DFT results

Crystal; Symmetry; Case; experiment; Theory; Remark; Result
KBaCdPTe; Cmc21; -; -; r²SCAN+rVV10; -; "density 4.38 g/cm³; decomposition energy ΔEd (compound minus competing phases) 155 meV per atom; cohesive energy per atom 3.11 eV per atom"
CsDySeS; R3m; -; -; r²SCAN+rVV10; -; mean atomic volume 30.1 Å^3/atom
Zn15SiSe6S10; R3m; -; -; r²SCAN+rVV10; -; magnetic moment 0.00 μB per atom
Ra2B2O5; P21/c; -; -; DFT (r2SCAN); -; "rigidity modulus 17 GPa; Young's modulus E 47 GPa"
ordered Cs0.25Na0.25Li1.5Si2O5; Pm; -; -; r²SCAN+rVV10; -; "density 2.57 g/cm³; decomposition energy ΔEd (compound minus competing phases) 30 meV per atom; cohesive energy per atom 5.79 eV per atom"
antiperovskite InCo3N; -; -; -; DFT (r2SCAN); -; formation energy per atom 0.00 eV per atom
chalcopyrite AlAgTe2; -; -; -; r²SCAN+rVV10; -; "density 5.35 g/cm³; decomposition energy ΔEd (compound minus competing phases) -35 meV per atom; cohesive energy per atom 3.36 eV per atom"
Sn5Ag3P6; I-43m; (111) surface plane; -; DFT (r2SCAN); may be polar; surface energy γ 0.73 J m⁻²
In2Hf2N; R-3m; He interstitial defect (He_i); -; DFT (r2SCAN); -; "interstitial helium binding energy -1.99 eV; V(host + one He atom) − V(host) 8.2 Å^3; change in total magnetization of the cell upon insertion of one He atom 0.00 μ_B"
Th2La4Cs2Ge5Se7; P1; -; -; DFT (r2SCAN); -; magnetic moment 0.00 μB per atom
Ni3P; Pnma; -; Ni3P (I-4): volume = 10.98 Å³/atom (diffraction); r²SCAN+rVV10; -; mean atomic volume 10.8 Å^3/atom
MgCu2SiS4; I-42m; -; -; r²SCAN+rVV10; -; formation energy per atom -0.85 eV per atom
V2NiF12; R-3; -; -; r²SCAN+U+rVV10; -; mean atomic volume 11.8 Å^3/atom
ordered In0.5Ga1.5GeS; Pc; -; -; DFT (r2SCAN); -; magnetic moment 0.00 μB per atom
Sc8C3O6; P-31m; -; -; DFT (r2SCAN); -; bulk modulus K 140 GPa
Ca3Ba2Si2N6; C2/m; -; -; DFT (r2SCAN); -; "density 4.19 g/cm³; decomposition energy ΔEd (compound minus competing phases) 46 meV per atom; cohesive energy per atom 4.94 eV per atom"
ZrAl2BaO6; P-1; -; -; DFT (r2SCAN); -; calculated band-gap energy 5.58 eV
BiPb31Te32; Pm-3m; -; -; r²SCAN+rVV10; -; formation energy per atom -0.47 eV per atom
Co3FeSi8; Pm-3m; -; -; DFT (r2SCAN); -; "rigidity modulus 69 GPa; Young's modulus E 185 GPa"
AlRe2; I4/mmm; (107) surface plane; -; DFT (r2SCAN); -; work function φ 4.27 eV
KMg2V4Si8O24; P2; -; -; DFT (r2SCAN); the magnetic order is undecided; "largest site-resolved magnetic moment 1.76 μ_B; magnetization 0.00 T; spin polarization ratio at the Fermi energy (absolute value) 8 %; lowest energy among non-FM spin configurations, referenced to FM 0.0 meV per magnetic atom"
AlCa2O3Cl; P4/nmm; -; -; hybrid DFT (HSE06); -; calculated minimum vertical gap between the valence and conduction bands 6.58 eV
Be3Ni; Pmma; (100) surface plane; -; DFT (r2SCAN); on the second side of (100), nearest to Be; final-state energy for H2S dissociation onto adjacent sites (r2SCAN) -1.54 eV
Ti2Pm2O7; Fd-3m; (110) surface plane; -; DFT (r2SCAN); 4f levels left out; ionization potential 5.85 eV